| Crystal | Space group | Case | Functional | Remark | Result | measured |
|---|---|---|---|---|---|---|
| RuZrSr2O6 | I4/m | - | MACE-MPA-0 (machine-learned potential) | without LO-TO splitting | top zone-centre optical mode 720 cm⁻¹ | - |
| rocksalt BaS | - | - | rSCAN | - | V/N 33 Å^3/atom | volume = 32.58 Å³/atom (diffraction) |
| AuBiCl4 | Cmmm | - | revTPSS | - | conduction-band effective mass 0.45 mₑ | - |
| Be5Fe2Al4 | C2/m | - | MS2 | - | near-Fermi-level density of states (DOS, window half-width ≈ 0.4 eV) 0.356 states/eV per atom | - |
| CuPt-ordered In2AsSb | - | - | GGA-PBE | - | unit-cell parameter a 4.536 angstrom; c-axis length 22.24 angstrom; crystallographic density D_x 5.359 g cm⁻³; mean nearest-neighbor separation 2.730 angstrom | - |
| TiHfSn2O6 | I4mm | at 8 GPa | GGA-PBEsol | - | V/N 12 Å^3/atom | - |
| TiHfO4 | I-4m2 | +2.25% shear strain between [110] and [001] | GGA-PBE | doubtful: the cells may differ in a second way, such as a distortion that only some of them made, so their differences needn't come from the stated change | static dielectric constant κ 49 | unstrained TiHfO4 (alloy, Pbcn): static permittivity = 33 (293 K, dielectric measurement at 1 kHz) |
| BiSbSe3 | R3m | - | r2SCAN+D4 | - | V/N 28 Å^3/atom | - |